Computed values

[DFT (r2SCAN)] NiAl (R-3m), (10-10) surface, 5.5 Å film: electron work function = 4.39 eV [expt.: NiAl (CsCl structure (B2), Pm-3m): work function 4.81 eV ((110) face, photoemission low-energy cutoff)]
[DFT (r2SCAN)] BSbO4 (I41/amd), (110) surface, 4.4 Å film: conduction band minimum below the vacuum level = 6.32 eV
[MACE-MPA-0 (machine-learned potential)] Ga4TaNb3O16 (I-42m, no. 121): bulk modulus = 168 GPa
[DFT-PBEsol] PdCu2O4 (C2/c, no. 15), neutral oxygen vacancy, simulation box of 28 atoms: mean outward NN displacement Δr around the defect = -0.009 Å, maximum displacement of a host atom from its unrelaxed position = 0.323 Å
[MACE-MPA-0 (machine-learned potential)] InGa4P3As2 (11-20) surface (R3m, no. 160), 7.9 Å thick: E_surf = 0.58 J m-2
[DFT (r2SCAN)] Sc3InN4 (C2/m, no. 12), aluminum dopant on an indium site, 1 out of 4: substitutional energy = -2.35 eV
[DFT (r2SCAN)] Hf2ZrTiN4 (I4/mmm, no. 139), selenium dopant on a nitrogen site (next to 2 Hf, 2 Ti and 2 Zr), 1 out of 16: DOS within ~0.4 eV of E_F = 0.359 states/eV per atom
[DFT-PBEsol] baddeleyite-type TiO2 (100) surface (P21/c, no. 14), 4.7 Å thick: ionization energy = 7.65 eV [expt.: TiO2 (anatase, I41/amd): ionisation energy 7.3 eV (valence band maximum relative to vacuum)]
[PBE+D4] Na3LiAl4O8 (C2, no. 5), neutral aluminum vacancy (site 1 of 3), simulation box of 32 atoms: cell spin magnetic moment = 3 Bohr magnetons, highest spin magnetic moment among all atomic sites = 0.549 Bohr magnetons
[hybrid DFT (HSE06)] ZnO (P63mc, no. 186), copper dopant on a zinc site (site 1 of 2), 6.25% Cu substitution: calculated largest energy gap near the Fermi level = 0.818 eV, calculated HOMO-LUMO gap = 0.000 eV, cell spin magnetic moment = 1 Bohr magnetons, highest spin magnetic moment among all atomic sites = 0.615 Bohr magnetons [expt.: undoped ZnO (phase not stated): band gap 3.37 eV (intrinsic ZnO)]
[DFT-PBEsol] CoNiCu2Al6 (P3m1) (remark: without LO-TO splitting): highest optical phonon frequency at Γ = 377 1/cm
[DFT-PBE] Ta2PbSiGe4 (P-42m) (remark: doubtful: the cell and its end members may not have kept one structure): mixing enthalpy with respect to P-43m Pb3SiGe4 and P-43m Ta3SiGe4 = -2.847 meV/atom
[GFN1-xTB (tight binding)] Si7C (P-43m, no. 215): DOS within ~0.4 eV of E_F = 0.211 states/eV per atom
[hybrid DFT (HSE06)] GeSSe (P3m1), sheet, 2 layers: calculated energy band gap = 0.53 eV
[DFT-PBE] Al12P10SbAs (Amm2): mean nearest-neighbour (NN) distance of antimony for a coordination number of 4 = 2.608 Å
[optB88-vdW] CoNi (10-10) surface (R-3m, no. 166), 5.6 Å thick (remark: doubtful): magnetic moment = 1.24 μB/atom